mBJ gives Ag2GaAlO4 [C2/m] (at 5 GPa) a computed Eg (direct) of 2.658 eV.

SevenNet-l3i5 (machine-learned potential) predicts that Cu2WO4 [Fd-3m] has a volume of 12 Å3/atom. As measured, Cu2WO4 (P1) has a volume of 12.58 Å³/atom (diffraction).

SevenNet-l3i5 (machine-learned potential) predicts that ordered Sr0.5Ca0.5HfO3 [P4/mmm] has a minimum optical phonon frequency ω_min at the Γ point (imaginary modes negative) of -179.5 cm⁻¹.

GGA-PBE gives Re2SSe3 [P-6m2] (on the lattice of W2SSe3) a N(E) within ~0.4 eV of EF of 0.822 states/eV per atom and a largest on-site spin moment of 0.000 Bohr magnetons.

GGA-PBEsol gives Al3PAs2 [Cmc21] (+3% uniaxial strain along [010], other dimensions held) a mean nearest-neighbour distance of 2.420 Å, a smallest first-neighbour distance of phosphorus of 2.391 Å and a maximum distance from P to its first-shell neighbors of 2.408 Å.

revPBE+D3(BJ) predicts that ordered CdS0.5Se0.5 [Cm] (Cm order with 56% unlike pairs) has a volume of 27 Å3/atom.

PET-MAD-S 1.6 (machine-learned potential) predicts that GaV3Ta3Ge [R3] (+0.75% biaxial strain in the (10-10) plane) has an energy difference ΔE with respect to the unstrained lattice of 1.337 meV/atom and a mean biaxial stress (tension positive) of 1.874 GPa.

GGA-PBE gives CdHgZn2S4 [P3m1] (-2% biaxial strain in the (0001) plane) a volume of 23 Å3/atom.

HSE predicts that zinc-blende CdSe (at 6 GPa) has a computed bandgap of 1.5 eV. When CdSe (zincblende, F-43m) at ambient pressure is measured, the band gap is 1.7 eV (300 K).

GGA-PBE gives InGaAl2N4 [P-42m] a formation energy of -0.9 eV per atom.

GGA-PBE predicts that ordered Mg0.8Zn0.2Se [I4/m] has a Voigt–Reuss–Hill shear modulus of 40.26 GPa, a VRH Young's modulus of 99.49 GPa, a single-crystal elastic constant C11 of 113.9 GPa, a single-crystal elastic constant C12 of 37.26 GPa and a single-crystal elastic constant C13 of 36.98 GPa.

PBE+D3(BJ) gives ZrCl4 [P2/c] a computed bandgap of 3.6 eV.